formula, space group, case, functional, remark, result, measured
HfW2C2, No. 166, -, PET-MAD-S 1.6 (machine-learned potential), -, E_form -0.47 eV/atom, -
CsPbIrH6, No. 156, -, PBEsol, -, electron band mass 0.96 m0, -
Ca2RuH6, No. 225, -, LDA, -, ε(0) 11.4, -
Y6ZnAg, No. 139, -, LDA, -, DOS near EF (about ±0.4 eV) 1.377 states/eV per atom, -
MgIn3O, No. 221, -, LDA, -, V/N 21.2 Å^3/atom, -
ordered Hg0.4Zn0.6Se0.8Te0.2, No. 160, P = 6 GPa, HSE06, -, calculated band gap 0.78 eV, -
CaNi4O8, No. 166, "-1.5% strain along the [0001] axis, no transverse cell relaxation", PBEsol+SOC, -, DOS near EF (about ±0.4 eV) 0.578 states/eV per atom; maximum atom-resolved spin moment 1.289 μB; largest orbital moment magnitude on any atom 0.097 μB, -
VWTaO6, No. 102, -, r2SCAN, not the ground state, D_calc 8.408 g/cm3; avg. NN distance rNN 1.968 Å; length of lattice vector a 4.758 Å; lattice parameter c 8.927 Å; average W-site bond length (6 nearest neighbors) 1.981 Å, -
SrNiAuCd, No. 160, biaxially strained by +4.5% in the (11-20) plane, r2SCAN, -, "DOS near EF (about ±0.2 eV) 0.438 states/eV per atom; mean Fermi velocity ⟨vF⟩ 5.473 10⁵ m/s; average in-plane normal stress (+ tensile, − compressive) 2.841 GPa", -
Zr2N2Se, P63/mmc, at 12 GPa, PBEsol, without LO-TO splitting, maximum zone-center phonon frequency (no LO-TO splitting) 655 cm⁻¹, -
Ti2IrSi5, No. 21, at the lattice parameters of Ti2IrAl5, WC, -, calculated band gap 0.00 eV, -
CuZn2AlS4, No. 121, -, optB88-vdW, -, harmonic average of the effective mass of holes over crystal directions 0.664 m0, -
Fr2KYCl6, No. 225, -, HSE06+BSE, -, binding energy E_bind of the lowest momentum-direct exciton 1.597 eV; first bright exciton energy EX 5.123 eV; refractive index at λ = 589 nm from the Bethe–Salpeter equation 1.794, -
Sc2HfCu, No. 123, -1% uniaxial strain parallel to [001], HSE06, -, wavenumber of the lowest-lying optical phonon at the Brillouin zone centre (negative if imaginary) 59.33 cm⁻¹, -
ZrPtSSe3, No. 156, biaxially strained by +1.5% in the (0001) plane, SCAN+rVV10, -, "strain energy per atom 5.342 meV per atom; average in-plane normal stress (+ tensile, − compressive) 2.506 GPa", -
ordered MgS0.25Se0.5Te0.25, No. 115, -, PBEsol, -, "wavenumber of the lowest-lying optical phonon at the Brillouin zone centre (negative if imaginary) 47.22 cm⁻¹; ⟨ε∞⟩ 4.921; orientation-averaged phonon thermal conductivity at 300 K 6.923 W/(m K); phonon thermal conductivity κph in the plane normal to c at 300 K 8.201 W/(m K); c-axis component of the lattice thermal conductivity tensor at 300 K 4.368 W/(m K); isotopically pure lattice thermal conductivity κ_pure at 300 K, averaged over x, y and z 7.190 W/(m K)", -
NiAgTe, No. 216, -, WC, -, DOS near EF (about ±0.2 eV) 0.563 states/eV per atom; mean Fermi velocity ⟨vF⟩ 5.500 10⁵ m/s, -
K2NaInI4, P2/m, -, LDA, -, calculated minimum direct band gap 2.711 eV, -
VCdBr4, C2/m, -, r2SCAN+rVV10, doubtful: it includes the strain energy of another functional's geometry, E_form -1.36 eV/atom, -
Ca2RhNiZn, No. 44, P = 9 GPa, HSE06, without LO-TO splitting, maximum zone-center phonon frequency (no LO-TO splitting) 255 cm⁻¹, -
Ta4Mo, No. 166, "+2.25% strain along the [11-20] axis, no transverse cell relaxation", r2SCAN, without LO-TO splitting, maximum zone-center phonon frequency (no LO-TO splitting) 205 cm⁻¹, -
BaMg3La2, P4/mmm, -3% uniaxial strain along [110], OFR2, -, DOS near EF (about ±0.2 eV) 0.946 states/eV per atom; strain energy per atom 4.470 meV per atom; σ_uniaxial (tensile > 0) -1.370 GPa, -
Li2SnF6, No. 162, -, PBEsol, -, V/N 10.8 Å^3/atom, -
V3Ta2WC6, No. 99, -, HSE06, -, V/N 9.9 Å^3/atom, -
Rh5Al3, No. 65, -, HSE06, -, V/N 13.4 Å^3/atom, -
ScCuS2, No. 156, -, DD-RSH-CAM, -, calculated minimum direct band gap 3.144 eV, smallest direct gap 2.3 eV (optical absorption)
BeSiAs2, Pna21, -, SevenNet-0 (machine-learned potential), without LO-TO splitting, maximum zone-center phonon frequency (no LO-TO splitting) 447 cm⁻¹, -
WPtHg, No. 129, at the lattice parameters of WPtAg, HSE06, without LO-TO splitting, maximum zone-center phonon frequency (no LO-TO splitting) 239 cm⁻¹, -
BeZn5SSe5, No. 6, -, HSE06, -, calculated band gap 2.77 eV, -
BiGaO3, No. 8, -, AM05, -, calculated band gap 2.12 eV, -
ordered BaSe0.25Te0.75, No. 65, biaxially strained by +0.8% in the (001) plane, revM11, -, calculated minimum direct band gap 6.736 eV, -
CoRuPd2Si2, No. 115, -, r2SCAN, -, DOS near EF (about ±0.4 eV) 0.554 states/eV per atom; spin polarization around the Fermi energy -50.89 %; maximum atom-resolved spin moment 1.617 μB, -